When cubic CaFe4Sb12 in Im-3 is calculated with r²SCAN0, the formation enthalpy is -0.02 eV atom⁻¹.
In the lab, W18O49 (P2/m) shows a volume of 13.13 Å³/atom (diffraction). We ran vdW-DF2 on Magnéli phase purple tungsten oxide and found that its volume per atom is 14.0 A^3/atom.
Measurements on ZrSe3 (P21/m) find a volume of 23.74 Å³/atom (diffraction). We ran vdW-DF2 on monoclinic zirconium triselenide (ZrSe3) in P21/m and found that its volume per atom is 27.1 A^3/atom.
Experiment gives ZnSnP2 (I-42d) a bulk modulus of 69.4 GPa (chalcopyrite, 298 K). When chalcopyrite ZnSnP2 in I-42d is calculated with optB86b-vdW, the K0 is 69 GPa.
Measurements on Co (P63/mmc) find a shear modulus of 76.5 GPa, a Young's modulus of 206 GPa (hcp), a Poisson's ratio of 0.307 (α (hcp), 298 K), a C11 of 307 GPa (hcp, 298 K), a C12 of 159 GPa (ε, hcp, single crystal) and a C13 of 103 GPa (hexagonal, single crystal, 298 K, adiabatic). We ran OFR2 on alpha-cobalt metal in P63/mmc and found that its shear modulus of a randomly oriented polycrystal is 112 GPa, its Young's modulus (isotropic average) is 291 GPa, its polycrystalline Poisson's ratio ν is 0.302, its c11 is 399 GPa, its c12 is 205 GPa and its c13 is 134 GPa.
We ran HISS on Cs2AgVS4 in Fddd (on the r2SCAN+rVV10 structure) and found that its calculated electronic band gap is 2.77 eV.
In experiments on RbF (Fm-3m), the band gap is 10.0 eV (cubic NaCl). When rocksalt rubidium fluoride in Fm-3m (r²SCAN-relaxed geometry) is calculated with QSGW with the vertex, the calculated electronic band gap is 10.87 eV.
Experiment gives HgGa2S4 (I-4) a volume of 22.21 Å³/atom (diffraction). When defect chalcopyrite mercury gallium sulfide in I-4 is calculated with r²SCAN+rVV10, the volume per atom is 22.4 A^3/atom.
We ran HSEsol on cubic PrRu4P12 in Im-3 and found that its volume per atom is 15.0 A^3/atom.
As measured, Cs2TlAgBr6 (Fm-3m) has a = 11.08 Å. We ran revTPSS on double perovskite Cs2TlAgBr6 and found that its cell parameter a is 11.158 Å.
We ran PBE+D3 on orthorhombic chromous orthosilicate (Cr2SiO4) in Fddd (remark: D3 may have made this false) and found that its calculated electronic band gap is 1.76 eV.
We ran r²SCAN0 on tetragonal ZrAu2 in I4/mmm and found that its volume per atom is 18.5 A^3/atom.
When GaP (F-43m) is measured, the highest zone-centre phonon is 365 cm⁻¹ (zincblende, quoted experimental phonon frequency). When zinc-blende GaP in F-43m is calculated with PET-OMat, harmonic, on a structure that the potential relaxed and DFT didn't (remark: without LO-TO splitting), the highest phonon wavenumber at q = 0 (without LO–TO splitting) is 346 1/cm.
When iridarsenite (iridium diarsenide) is calculated with OFR2, the formation enthalpy is -0.54 eV atom⁻¹.
When WB4 in P63/mmc is calculated with rev-vdW-DF2, the shear modulus of a randomly oriented polycrystal is 209 GPa, the Young's modulus (isotropic average) is 507 GPa, the polycrystalline Poisson's ratio ν is 0.216, the c11 is 557 GPa, the c12 is 123 GPa and the c13 is 105 GPa.
Experimentally, Ir2S3 (Pbcn) has a formation enthalpy of -234 kJ/mol. We ran BEEF-vdW, with its ensemble's spread on orthorhombic diiridium trisulfide (Ir2S3) in Pbcn and found that its formation enthalpy is -0.33 eV atom⁻¹.
We ran vdW-DF-cx on hexagonal Bi2Ge3O9 in P63/m and found that its K0 is 52 GPa.
When C15 ZrCr2 is calculated with OFR2, the spin magnetic moment of Cr is 0.00 Bohr magnetons.
In experiments on RuP4 (P-1), the band gap is 0.64 eV (h, triclinic, powder, 400 to 550 K, thermal gap, twice the resistivity activation energy, resistivity vs temperature). We ran evGW0 on triclinic ruthenium tetraphosphide (r²SCAN-relaxed geometry) and found that its calculated direct band gap is 1.84 eV.
We ran revPBE+D3 on perovskite rubidium trifluoromanganate in Pm-3m and found that its calculated electronic band gap is 3.09 eV.
Measurements on Sr2CaWO6 (P21/c) find a volume of 13.84 Å³/atom (293 K, diffraction). When monoclinic Sr2CaWO6 in P21/c is calculated with optB86b-vdW, the volume per atom is 13.9 A^3/atom.
In the lab, CuBr (F-43m) shows a volume of 23.09 Å³/atom (diffraction). When gamma-copper monobromide in F-43m is calculated with r²SCAN+rVV10, the volume per atom is 22.2 A^3/atom.
We ran RPBE on cubic Laves phase GdAl2 and found that its spin magnetic moment of Gd is 7.18 Bohr magnetons.
In the lab, AlVTe2O8 (P21/c) shows a = 7.935 Å (298 K, X-ray diffraction, on the paper's own axes). When monoclinic AlVTe2O8 in P21/c is calculated with r²SCANh, the cell parameter a is 8.008 Å, the cell length b is 4.813 Å, the c-axis length is 17.627 Å and the angle β between lattice vectors a and c is 112.78 °.
As measured, Ca5(PO4)3F (P63/m) has a = 9.364, c = 6.879 Å (apatite). When apatite pentacalcium fluoride triphosphate is calculated with r²SCAN0, the cell parameter a is 9.328 Å and the c-axis length is 6.842 Å.
We ran revPBE+D3 on calciotantite (CaTa4O11) (remark: of the electrons alone, at long wavelengths) and found that its n is 2.26 and its Δn is 0.0643.
We ran revPBE+D3 on α-lanthanum metal and found that its c33 is 61.7 GPa, its c44 is 16.6 GPa and its c66 is 18.4 GPa.
We ran LAK on orthorhombic VAu2 in Cmcm and found that its spin magnetic moment of V is 2.39 Bohr magnetons.
Experiment gives InNbO4 (P2/c) a volume of 11.96 Å³/atom (diffraction). We ran PBE0 on InNbO4 in P2/c and found that its volume per atom is 12.0 A^3/atom.
When Rb5Li6B11O22 in C2 is calculated with AM05, the cell parameter a is 11.771 Å, the cell length b is 7.165 Å, the c-axis length is 13.933 Å and the angle β between lattice vectors a and c is 107.93 °.
In experiments on Nb5Si3 (I4/mcm), the formation enthalpy is -516 kJ/mol (give or take 0.025, at 298 K). We ran B3LYP on Nb5Si3 in I4/mcm and found that its formation enthalpy is -0.63 eV atom⁻¹.
Measurements on NiTiO3 (R-3) find a saturation moment per atom of 0.446 μB (in a saturating field, 1.5 K, pulsed-field magnetisation). We ran rev-vdW-DF2 on ilmenite nickel titanium trioxide in R-3 (remark: in its own antiferromagnetic order) and found that its magnetic moment is 0.00 μ_B/atom.